{"compound": "PdSn4", "space_group": "Ccce", "experiment": "formation enthalpy = -135 kJ/mol", "method": "TPSS", "remark": "doubtful: it includes the strain energy of another functional's geometry", "ΔEf [eV per atom]": -0.28}
{"compound": "Al7N2P3As2", "space_group": "Imm2", "method": "PW91", "ΔEf [eV per atom]": -0.67}
{"compound": "In3Ag5O4", "space_group": "Pm", "method": "DFT (PBEsol)", "ΔEf [eV per atom]": -0.39}
{"compound": "TaTiSiGe", "space_group": "Pm", "method": "LAK", "ΔEf [eV per atom]": -0.39}
{"compound": "WNbS2Te2", "space_group": "P-6m2", "method": "PBE+D3(BJ)", "ΔEf [eV per atom]": -0.60}
{"compound": "LiNbO3", "space_group": "P4/mbm", "experiment": "LiNbO3 (rhombohedral, R3c): formation enthalpy = -1342 kJ/mol (powder, 298 K, oxide melt solution calorimetry with thermochemical cycle)", "method": "RPBE", "ΔEf [eV per atom]": -2.34}
{"compound": "ScNbH2", "space_group": "Pmmm", "method": "r2SCAN meta-GGA", "remark": "doubtful: it includes the strain energy of another functional's geometry", "ΔEf [eV per atom]": -0.36}
{"compound": "ScInAlN3", "space_group": "C2/m", "method": "DFT (PBE)", "ΔEf [eV per atom]": -0.81}
{"compound": "CuSnO2", "space_group": "P4mm", "method": "DFT-LDA", "ΔEf [eV per atom]": -1.09}
{"compound": "CdAl2SnO6", "space_group": "P-6m2", "method": "MACE-MPA-0 (machine-learned potential)", "ΔEf [eV per atom]": -1.74}
{"compound": "Heusler ZnCo2Ge", "method": "DFT (PBE)", "ΔEf [eV per atom]": -0.12}
{"compound": "TaRuO4", "space_group": "P21/c", "method": "revPBE", "remark": "doubtful: it includes the strain energy of another functional's geometry", "ΔEf [eV per atom]": -1.62}
{"compound": "coloradoite (mercury telluride)", "experiment": "formation enthalpy = -32.2 kJ/mol (cubic, 298 K)", "method": "r2SCAN+D4", "remark": "doubtful: it includes the strain energy of another functional's geometry", "ΔEf [eV per atom]": -0.17}
{"compound": "ordered SrZr0.5Ti0.5O3", "space_group": "P4/mmm", "method": "DFT (PBEsol)", "ΔEf [eV per atom]": -3.27}
{"compound": "Ga2NP", "space_group": "R3m", "method": "PBE+D2", "remark": "doubtful: it includes the strain energy of another functional's geometry", "ΔEf [eV per atom]": -0.28}
{"compound": "Na6CS", "space_group": "Pmmm", "method": "WC", "ΔEf [eV per atom]": 0.09}
{"compound": "BAlN2", "space_group": "P-4m2", "method": "DFT (PBEsol)", "ΔEf [eV per atom]": -1.11}
{"compound": "Gd4Ni2PtC5", "space_group": "C2/m", "method": "PBE+U", "ΔEf [eV per atom]": -0.31}
{"compound": "YGa3O6", "space_group": "R3", "method": "SevenNet-l3i5 (machine-learned potential)", "ΔEf [eV per atom]": -2.20}
{"compound": "GeGa2Se2Te2", "space_group": "R-3m", "method": "rVV10", "ΔEf [eV per atom]": -0.09}
{"compound": "Al4NAs2Sb", "space_group": "R3m", "method": "MACE-MPA-0 (machine-learned potential)", "ΔEf [eV per atom]": -0.31}
{"compound": "In3GaSe4", "space_group": "P3m1", "method": "DFT-LDA", "remark": "doubtful: it includes the strain energy of another functional's geometry", "ΔEf [eV per atom]": -0.49}
{"compound": "MgHg2O3", "space_group": "Cmc21", "method": "r2SCAN meta-GGA", "remark": "doubtful: it includes the strain energy of another functional's geometry", "ΔEf [eV per atom]": -1.11}
{"compound": "AgAlAs2P2", "space_group": "C2", "method": "DFT (PBE)", "remark": "doubtful: it includes the strain energy of another functional's geometry", "ΔEf [eV per atom]": -0.09}
{"compound": "Ni3GaC", "space_group": "Pm-3m", "method": "PW91", "remark": "doubtful: it includes the strain energy of another functional's geometry", "ΔEf [eV per atom]": -0.07}
{"compound": "ordered ZnSe0.5Te0.5", "space_group": "C2/m", "method": "PET-OMat-S (machine-learned potential)", "remark": "doubtful: it includes the strain energy of another functional's geometry", "ΔEf [eV per atom]": -0.27}
{"compound": "Fe3Pt2Ni3", "space_group": "P4mm", "method": "MACE-MPA-0 (machine-learned potential)", "ΔEf [eV per atom]": -0.13}
{"compound": "HfZrCl8", "space_group": "P2", "method": "PBE+D3(BJ)", "ΔEf [eV per atom]": -1.93}
{"compound": "NbZr3O8", "space_group": "Pmm2", "method": "DFT (PBE)", "ΔEf [eV per atom]": -3.10}
{"compound": "Hf2Zr3N5", "space_group": "R-3m", "method": "DFT (PBEsol)", "remark": "doubtful: it includes the strain energy of another functional's geometry", "ΔEf [eV per atom]": -2.17}
{"compound": "ordered CsPbCl1.5Br1.5", "space_group": "Pmmm", "method": "DFT (PBEsol)", "ΔEf [eV per atom]": -1.48}
{"compound": "CaCrMoO6", "space_group": "P312", "method": "DFT (PBEsol)", "ΔEf [eV per atom]": -2.30}